First-principles data

ordered Si0.75Ge0.25O2 (No. 47) (+1% axial strain in the [100] direction) was studied in PBEsol, where its volume equals 8.3 Å³ per atom.

PtW2 (No. 225) was studied in SevenNet-l3i5 (machine-learned potential), where its energy of formation equals 0.66 eV per atom.

Mg3SeTe2 (No. 156) was studied in GLLB-SC, where its hole mass (harmonic mean over directions) equals 0.549 m_e.

Ga2TeSe (P-6m2) was studied in PBE, where its calculated smallest direct gap equals 0.190 eV. In experiments on GaTe0.5Se0.5 (alloy, monoclinic, C2/m), the band gap is 1.8 eV (nanostructure, photoluminescence).

wurtzite SeZn (No. 186) was studied in LDA, where its bulk modulus equals 71 GPa. Measurements on SeZn (F-43m) find a bulk modulus of 59.5 GPa.

RuFe5Pt2 (Cmmm) (+0.75% shear strain between [100] and [010]) was studied in PBE, where its density of states within about 0.2 eV of the Fermi level equals 1.357 states/eV per atom, its spin polarisation near the Fermi level equals -4.44 %, its largest spin moment on one atom equals 2.708 μB, its energy relative to the unstrained cell equals 0.256 meV/atom and its shear stress equals 0.834 GPa.

Within PBE, Cd3HgMg2Te6 (No. 8) (+1% equibiaxial strain in (100)) is found to have a volume of 36.0 Å³ per atom.

Within PBEsol, NiO (No. 225) (-2% equibiaxial strain in (001)) (remark: not the ground state) is found to have a net moment of 0.53 μB per atom.

ordered Ba0.5Sr0.5TiO3 (No. 225) (-1.5% axial strain in the [111] direction) was studied in CHGNet 0.3.0 (machine-learned potential) (remark: without LO-TO splitting), where its top optical phonon equals 794 cm⁻¹.

Within SCAN, Ag2InTaO5 (P4mm) (at 5 GPa) is found to have a density of states within about 0.2 eV of the Fermi level of 0.028 states/eV per atom.

2H-Si0.5Ge0.5 was studied in GFN1-xTB (tight binding), where its volume equals 23.2 Å³ per atom.

AlO4P (No. 82) (-2.25% equibiaxial strain in (001)) was studied in MACE-MPA-0 (machine-learned potential), where its energy relative to the unstrained cell equals 2.068 meV/atom and its mean in-plane stress, positive in tension equals -0.893 GPa.